DFT results

When GdAgGa2Al (space group I-4m2, no. 119) is calculated with GGA-PBEsol, the electronic DOS in a window of about ±0.2 eV centered on the Fermi energy is 0.291 states/eV per atom, the electron spin polarization in an energy window around EF is -26.92 %, the isotropic shear modulus μ (Hill approximation) is 55.16 GPa, the aggregate Young's modulus Y (VRH) is 137.3 GPa, the second-order elastic constant C11 is 148.6 GPa and the second-order elastic constant C12 is 49.65 GPa.
When ZrSnTe4 (space group P2/m, no. 10) is calculated with SOGGA (remark: doubtful), the electronic DOS in a window of about ±0.2 eV centered on the Fermi energy is 0.421 states/eV per atom.
We ran PET-OMAD-S (machine-learned potential) on Mg2TaN3 (space group C2/c, no. 15) and found that its volume is 12 Å³/atom.
We ran PBEsol+DMFT on Ta2Ru3 (space group I4/mmm, no. 139) and found that its long-time d-shell moment in the paramagnet (maximum over sites) is 0.162 Bohr magnetons, its maximum equal-time d-shell moment is 1.514 Bohr magnetons and its mass enhancement m*/m is 1.174.
We ran r2SCAN meta-GGA on Ta5Mo3 (space group Cmmm, no. 65) and found that its volume is 17 Å³/atom.
When BiSb3P4Te4 (space group P1) is calculated with rVV10, the lowest zone-centre optic mode frequency (negative when imaginary) is 23.13 1/cm.
We ran HLE16 on Al5P4As (space group I-4) (remark: doubtful) and found that its me* is 0.42 mₑ.
When SrScAgTe3 (space group Cmcm, no. 63) is calculated with GGA-PBEsol, the Debye temperature from elastic constants is 198.0 K.
When Be2C3 (space group Pnnm, no. 58) is calculated with GGA-PBEsol, the Debye temperature from elastic constants is 1129 K.
We ran GGA-PBEsol on W4V2CN5 (space group P3m1, no. 156) and found that its volume is 10 Å³/atom.
When CoIr2NiSi2 (space group I-4, no. 82) is calculated with GGA-PBEsol, the ΔHf is -0.4 eV atom⁻¹.
We ran HSE06 hybrid DFT on WRh (space group Pmma, no. 51) and found that its volume is 14 Å³/atom.
We ran r2SCAN+rVV10 on Ba2SrMn2O8 (space group R-3m, no. 166) (+0.75% biaxial strain in the (0001) plane) and found that its magnetization M is 0.3 μB per atom.
When LuC8 (space group P6/mmm, no. 191) is calculated with r2SCAN meta-GGA, the electronic DOS in a window of about ±0.2 eV centered on the Fermi energy is 0.177 states/eV per atom.
When CsKWO2F4 (space group Cm, no. 8) (+3% biaxial strain in the (001) plane, other dimensions held) is calculated with r2SCAN meta-GGA, the lowest zone-centre optic mode frequency (negative when imaginary) is 27.49 1/cm, the average ε∞ is 2.342 and the orientationally averaged refractive index in the long-wavelength limit is 1.530.
When In3AsS2 (space group Immm, no. 71) is calculated with GGA-PBEsol, the bulk elastic modulus is 68 GPa.
When Rb2VMnF6 (space group Fm-3m, no. 225) is calculated with TPSSh, the magnetization M is 0.2 μB per atom.
When La2SbSe (space group C2/m, no. 12) is calculated with DFT-LDA, the volume is 30 Å³/atom.
We ran mBEEF on ordered SnSe1.25S0.75 (space group Cm, no. 8) and found that its ΔE_mix vs. Fd-3m SnS2 and Fd-3m SnSe2 is 4.596 meV atom⁻¹.
When Ca4RuIrRh2N4 (space group Fmmm, no. 69) is calculated with r2SCAN meta-GGA, the mean Ru–neighbor distance (2 nearest neighbors) is 1.861 Å.
When Mg4TiSiO8 (space group F-43m, no. 216) is calculated with rigid-ion Morse (force field), the volume is 10 Å³/atom.
When KAlSiO4 (space group I-4, no. 82) (+3.6% biaxial strain in the (110) plane) is calculated with GGA-PBEsol (remark: without LO-TO splitting), the highest phonon wavenumber at q = 0 (without LO–TO splitting) is 992 1/cm.
We ran GGA-PBEsol on LaTe2 (space group C2/m, no. 12) and found that its volume is 36 Å³/atom. Experimentally, LaTe2 (P4/nmm) has a volume of 31.74 Å³/atom (diffraction).
When Hf2TiSe6 (space group P-3m1) is calculated with HSE06+D3(BJ), the theoretical Eg is 0.4 eV.
We ran GGA-PBEsol on ordered Ga0.5Al0.5BN2 (space group Amm2, no. 38) and found that its total (electronic + ionic) dielectric constant is 10.
When YCu3P (space group I4mm, no. 107) is calculated with GGA-PBEsol, the ΔHf is -0.6 eV atom⁻¹.
We ran EAM (force field) on Ti2Co3Al (space group Cmmm) and found that its lowest zone-centre optic mode frequency (negative when imaginary) is -70.90 1/cm.
When ordered In0.2Ga0.2Al0.6N (space group Imm2, no. 44) is calculated with GGA-PBEsol, the lowest zone-centre optic mode frequency (negative when imaginary) is 105.8 1/cm, the average ε∞ is 5.496 and the orientationally averaged refractive index in the long-wavelength limit is 2.344.
We ran HSE06 hybrid DFT on In2Ga5P3As4 (space group R3m) and found that its theoretical direct band gap is 0.984 eV and its orientationally averaged effective hole mass (harmonic average) is 0.222 mₑ.
We ran GAM on SrPd2Pt2Ag (space group Imm2, no. 44) and found that its volume is 20 Å³/atom.
When CdPb3S2Se2 (space group Pmm2, no. 25) is calculated with PET-OMAD-S (machine-learned potential), the volume is 26 Å³/atom.
When Ca2SSe (space group R-3m) is calculated with PBEsol on HSE06 bands + SOC, the spherically averaged electron mobility μn (300 K) is 71.16 cm²/(V s), the μn (⊥ c, T = 300 K) is 71.04 cm²/(V s), the c-axis electron mobility at 300 K is 71.39 cm²/(V s), the direction-averaged hole drift mobility at 300 K is 37.62 cm²/(V s), the in-plane (ab) hole mobility at 300 K is 43.87 cm²/(V s) and the 300 K hole mobility along the crystallographic c axis is 25.11 cm²/(V s).